Calculated properties

NaAgHgSiTe4 (I-4) was studied in TASK (remark: doubtful), where its hole eff. mass (directional harmonic avg.) equals 0.496 mₑ.
Within DFT (PBEsol), Mg2PtAg (P4/mmm) is found to have an electrical resistivity at 300 K of 5.4 μΩ-cm.
CuGaSiSe4 (I-4) was studied in PET-MAD-S 1.6 (machine-learned potential), where its bulk modulus B equals 44 GPa.
Within CHGNet 0.3.0 (machine-learned potential), Pb3SnSe4 (R-3m) (-1% biaxial strain parallel to (0001)) is found to have a volume per atom of 29.4 Å³/atom.
As measured, Cu2Al (phase not stated) has a formation enthalpy of -16.5 kcal/mol (298 K). Within r2SCAN meta-GGA, Cu2Al (P-3m1) (remark: doubtful: it includes the strain energy of another functional's geometry) is found to have a heat of formation of -0.22 eV/atom.
Experiment gives unstrained Cu2ZnGeSe4 (I-4) a band gap of 1.38 eV (powder, diffuse reflectance). Within r2SCAN meta-GGA, stannite Cu2ZnGeSe4 (I-42m) (-3.6% uniaxial strain along [100]) (remark: doubtful: the gap is so narrow that the bands may be crossed or inverted) is found to have a theoretical direct gap E_g,dir of 0.054 eV.
Within MACE-MPA-0+D3(BJ) (machine-learned potential), CsCuSe (Cmcm) (uniaxial strain ε = +2.4% along [100]) (remark: without LO-TO splitting) is found to have a top zone-centre optical mode of 325 cm-1.
InAlS3 (C2/m) was studied in r²SCAN+D3(BJ), where its average distance d_avg from S to the 2 nearest atoms equals 2.351 Å.
Within r2SCAN meta-GGA, ordered Zn0.5Cd0.5SiP1.5As0.5 (P1) is found to have a heat of formation of -0.30 eV/atom.
Within r2SCAN meta-GGA, LaOBr (P4/nmm) (remark: without LO-TO splitting) is found to have a top zone-centre optical mode of 455 cm-1.
As measured, GeO2 (P42/mnm) has a volume of 9.20 Å³/atom (diffraction). Within r2SCAN meta-GGA, GeO2 (Ima2) is found to have a volume per atom of 19.2 Å³/atom.
PdFeOTe (P4/nmm) (under 4.5 GPa) was studied in DFT (PBEsol), where its cell length a equals 3.836 Å, its cell length c equals 8.112 Å, its crystal density equals 8.508 g/cc, its average distance from each atom to its closest neighbor equals 2.296 Å, its shortest Pd–neighbor distance in the first coordination shell equals 2.652 Å and its longest center-to-vertex distance in the Pd coordination polyhedron equals 2.713 Å.